According to DD-r²SCANH, alpha-PbO2-type GeO2 [No. 60] has a theoretical widest gap near the Fermi level of 5.165 eV and a theoretical gap between filled and empty levels of 5.165 eV. When GeO2 (rutile, P42/mnm) is measured, the band gap is 4.68 eV.
According to PBEsol, Ni4 P2 Sr1 [No. 65] has a volume of 14.5 Å³ per atom.
At the rVV10 level, an ultrathin sheet of Bi2 Sb4 Se1 Te8 [No. 12] (2 layers) shows a hole mass (harmonic mean over directions) of 0.222 m_e.
At the optPBE-vdW level, ordered In0.75Al0.25As (11-20) [No. 156] (4.2 Å film) (remark: doubtful: it includes the strain energy of another functional's geometry) shows a surface energy of 0.48 J/m².
According to N12, Br2 Cl4 Cs2 Sn1 (100) [No. 139] (15.0 Å film) has an ionization potential of 6.70 eV.
According to PBEsol, Ca2Pd2Cu [Immm] has a density of states within about 0.2 eV of the Fermi level of 0.340 states/eV per atom, a shear modulus (Hill average) of 30.53 GPa, a Young's modulus (Hill average) of 80.69 GPa, a Poisson's ratio (Hill average) of 0.322, a longitudinal speed of sound in a polycrystal of 4.432 km/s and a transverse speed of sound in a polycrystal of 2.273 km/s.
According to HSE06, Pt substituting for Co in ZrTaCoSi2 [I-4m2] (1 in 5) (remark: doubtful: it includes the strain energy of another functional's geometry) has a substitution energy of -0.23 eV.
At the MS-B86bl level, Au2 Pd2 V1 (110) [No. 139] (3.9 Å film) shows a density of states within about 0.2 eV of the Fermi level of 0.872 states/eV per atom.
According to r²SCAN+D3(BJ), a neutral Zn-on-Mg antisite in MgCdZn2O4 [P-42m] (32-atom cell) has a theoretical widest gap near the Fermi level of 1.157 eV and a theoretical gap between filled and empty levels of 1.157 eV.
At the r²SCAN level, Ag3 Ti2 (100) [No. 129] (8.3 Å film) shows a surface energy of 1.65 J/m².
According to r²SCAN, Co3 Fe1 Ni8 [No. 162] (remark: doubtful: it includes the strain energy of another functional's geometry) has a formation energy of -0.02 eV per atom.
According to AM05, a neutral Rh vacancy in Mg2RhAu [P4/mmm] (32-atom cell, from the pure elements) (remark: doubtful: it includes the strain energy of another functional's geometry) has a formation energy of 1.32 eV.
According to r²SCAN, Rb_{i} (q = 0) in Cl2 Rb1 [No. 139] (30-atom cell, Rb-rich) (remark: doubtful: this method may have relaxed the cell to another structure than the given one) has a formation energy of -2.55 eV.
At the r²SCAN level, Ag1 La8 Sn2 (010) [No. 12] (8.0 Å film) shows a density of states within about 0.2 eV of the Fermi level of 1.229 states/eV per atom.
At the r²SCAN level, Co_{N} (q = 0) in Co1 K2 N6 Na1 O12 [No. 202] (44-atom cell, from the pure elements) shows a formation energy of 1.07 eV.
At the r²SCAN level, Cr2AuSe4 [Fd-3m] shows a formation energy of -0.61 eV per atom.
According to OFR2, Ag1 Cd1 Cs1 Te2 [No. 119] has a hole mass (harmonic mean over directions) of 0.464 m_e.
At the PBEsol level, langasite-type Sr3Fe3Si2NbO14 (remark: not the ground state) shows a largest spin moment on one atom of 3.708 μB. As measured, it has an ordered moment of 3.87 μB (for Fe, 1.8 K, neutron powder diffraction).
At the PBEsol level, Pb_{Tl} in I2 Rb1 Tl1 [No. 166] (1 in 7) (remark: doubtful: the moment doesn't fit the electron count, so bands are partly filled on this k-mesh) shows a net spin moment of the cell of 0.750 μB and a largest spin moment on one atom of 0.277 μB.
At the r²SCAN level, Va_{Ni} (q = 0) (site 1 of 4) in Al6 Cu1 Ni4 Pt1 [No. 99] (24-atom cell) shows a mean outward shift of the defect site's first shell of neighbours of -0.015 Å and a largest shift of a host atom of 0.034 Å.
According to r²SCAN, Zn_{Sn} (site 1 of 2) in Fe1 Mn2 Sn3 [No. 65] (1 in 18) has a substitution energy of 0.52 eV.
At the PBEsol level, Rh_{Nb} (q = 0) in Mo1 Nb1 Rh1 Ta1 [No. 216] (32-atom cell) shows a density of states within about 0.4 eV of the Fermi level of 0.811 states/eV per atom.
At the r²SCAN+rVV10 level, Pb substituting for Sn in Ruddlesden-Popper Ba2SnO4 [I4/mmm] (1 in 5) shows a substitution energy of 2.88 eV.
At the HSE06+D3(BJ) level, Ni2 S3 Ta1 [No. 11] shows a density of states within about 0.4 eV of the Fermi level of 0.318 states/eV per atom.